PW91 predicts that B4P3N (space group P-43m) has a me* of 0.47 m₀.
PBEsol gives InGa2Al3As6 (space group P1) a me* of 0.06 m₀.
PBE+D3(BJ) gives a freestanding sheet of Hf3S5Te (space group R3) (2-layer stack) a me* of 0.40 m₀.
PBEsol predicts that SnSi5C6 (space group Pm) has a me* of 0.29 m₀.
PBEsol predicts that In2GaAl2P5 (space group Cm) has a me* of 0.34 m₀.
PBEsol predicts that Ti4PdPt3Sn2Si2 (space group Cmm2) has a me* of 1.25 m₀.
PBEsol gives ScAlO3 (space group R3c) (remark: doubtful) a me* of 6.26 m₀.
PBEsol predicts that SrCaPb2O6 (space group I-42m) (remark: doubtful: the gap is so narrow that the bands may be inverted) has a me* of 0.16 m₀.
WC gives Sn2GeSi9 (space group Cm) (remark: doubtful: the gap is so narrow that the bands may be inverted) a me* of 0.28 m₀.
PBEsol gives Si2SeS3 (space group C2) a me* of 0.48 m₀.
PBE predicts that HfZrVTiO8 (space group Pm) (remark: doubtful: the gap is so narrow that the bands may be inverted) has a me* of 1.37 m₀.
PBE+D3(BJ) gives InGaAlAs3 (space group P3m1) (remark: doubtful: the gap is so narrow that the bands may be inverted) a me* of 0.03 m₀.
PBE+D3(BJ) predicts that InSe (space group R3m) has a me* of 0.07 m₀. Measurements on it find an electron mass of 0.081 m_e (layered, along c, cyclotron resonance).
r2SCAN predicts that a freestanding sheet of BP (space group P6_3/mmc) (2-layer stack) has a me* of 0.09 m₀.
PBE gives NaBiO2 (space group I4_1/amd) a me* of 0.27 m₀.
PBEsol predicts that Li6Cl4IBr (space group Cmmm) has a me* of 0.42 m₀.
PBE gives ZnCdAl4O8 (space group F-43m) a me* of 0.31 m₀.
PBE+D3(BJ) predicts that a freestanding sheet of beta-GaS (2-layer stack) has a me* of 0.52 m₀.
revTPSS predicts that Pb2SnGeCl8 (space group Pm) (remark: doubtful) has a me* of 1.05 m₀.
PBE predicts that Rb2TaNbO6 (space group I4mm) (remark: doubtful) has a me* of 0.51 m₀.
rev-vdW-DF2 gives a sheet of α-PtO2 (space group P-3m1) (3 layers) a me* of 0.98 m₀.
r2SCAN+rVV10 gives a freestanding sheet of rhombohedral WS2 (2-layer stack) a me* of 0.30 m₀.
PBE gives La2YScO6 (space group R3) (remark: doubtful) a me* of 1.26 m₀.
r2SCAN+D3(BJ) predicts that Bi2Sb4Se6Te3 (space group C2/m) has a me* of 0.13 m₀.
PBE+D3 predicts that In2Ga2AlAs3P2 (space group Cm) has a me* of 0.05 m₀.
r2SCAN gives ScGaAl2P4 (space group Pm) a me* of 0.38 m₀.
revPBE+D3(BJ) gives AlInGa2P3As (space group Pm) a me* of 0.23 m₀.
LDA predicts that CdHg2Zn2Te5 (space group Cm) (remark: doubtful: the gap is so narrow that the bands may be inverted) has a me* of 0.02 m₀.
PBE gives Sn4S6TeSe (space group R3m) a me* of 0.41 m₀.
PBEsol gives Cs6TeSF2 (space group Fm-3m) a me* of 0.25 m₀.
optB88-vdW predicts that β-V2O5 (remark: doubtful) has a me* of 1.04 m₀.
r2SCAN predicts that Zn3SeTe2 (space group P3m1) has a me* of 0.13 m₀.